Crystal	Symmetry	System	Method	Remark	Ionization potential [eV]	experiment
lead(II) sulfide	-	thin (001)-oriented layer, thickness ≈ 12 Å, Sn substituted for the outermost Pb	optB86b-vdW	-	4.68	-
Al5P3As2	#160	(11-20) surface, 5.9 Å thick film	DFT (PBE)	-	5.38	-
hafnia	#61	(001) surface, 15.3 Å thick film	rSCAN	-	7.64	-
lithium calcium silicate	#121	(100) surface, 12.6 Å thick film	r2SCAN meta-GGA	doubtful: the cell may not be fully relaxed	7.15	-
W2Se3S	#8	isolated sheet, thickness of 2 layers	PBE+D3(BJ)	doubtful	5.26	-
cesium triiodide	#62	(010) surface, 10.2 Å thick film	SCAN	-	5.81	-
cristobalite-type germania	#92	(001) surface, 7.3 Å thick film	SCAN	-	8.46	-
InGa4PSb4	#8	(010) surface, 4.3 Å thick film	DFT (PBEsol)	-	4.95	-
TaReS4	#6	isolated sheet, thickness of 2 layers	r2SCAN+rVV10	doubtful	5.52	-
Ga4AlN3P2	#160	(11-20) surface, 6.8 Å thick film	DFT-LDA	-	5.49	-
HZO	#65	(100) surface, 10.2 Å thick film	r2SCAN meta-GGA	-	7.27	-
PdPtF6	#148	(11-20) surface, 7.9 Å thick film	DFT (PBE)	-	7.77	-
SnPtSe2S2	-	sheet	PBE0@PBE	-	6.32	-
tin(IV) selenide	#122	(110) surface, 8.2 Å thick film	DFT (PBEsol)	-	5.94	-
Ga2AsP	#8	(010) surface, 17.6 Å thick film	r2SCAN meta-GGA	-	5.27	-
r-boron nitride	#160	isolated sheet, 1 monolayer	DFT (PBEsol)	-	5.91	-
HfGeO4	Cmmm	(100) surface, 13.0 Å film	DFT (PBEsol)	-	7.94	-
Pb2SSe	#166	(11-20) surface, 8.5 Å thick film	LAK	-	4.79	-
AgP2	P21/c	(001) surface, 7.1 Å film	DFT (PBE)	-	5.12	-
chalcopyrite MgSnAs2	-	(110) surface, 8.7 Å thick film	HSE06@PBE	-	5.54	-
InBAs2	#156	(11-20) surface, 7.5 Å thick film	DFT (PBEsol)	-	4.71	-
rock-salt lithium chloride	-	(110) surface, 3.6 Å thick film	PBE+D3(BJ)	-	7.13	-
zinc-blende SiGe	-	(110) surface, 11.8-Å-thick slab passivated with hydrogen	DFT-LDA	-	4.59	-
In3AsSb2	#119	(100) surface, 6.8 Å thick film	LAK	-	4.76	-
rock-salt rubidium bromide	-	(110) surface, 7.4 Å thick film	r2SCAN+D4	-	5.55	-
Zr2Ti2S5Se3	-	isolated sheet	HSE06 hybrid DFT	-	5.97	-
Cd3SeTe2	Imm2	(010) surface, 13.8 Å film	HSE06@PBE	-	5.78	-
orthorhombic germanium monosulfide	#62	isolated sheet, thickness of 3 layers	rev-vdW-DF2	-	5.10	GeS (orthorhombic (GeS-type, Pnma)): ionisation energy 5.7 eV (photoemission)
KNa2Cl3	#71	(010) surface, 11.8 Å thick film	r2SCAN+D3(BJ)	-	6.69	-
Cu2SnS3	Cc	(010) surface, 17.1 Å film	DFT (PBEsol)	-	4.97	Cu2SnS3 (Cc): ionisation energy 5.18 eV (powder, photoemission yield spectroscopy)
rutile manganese difluoride	#136	(001) surface, 8.3 Å thick film	WC	not the ground state	4.14	-
SnGeSe2	P21/m	sheet, 3 layers	SCAN	doubtful	4.43	-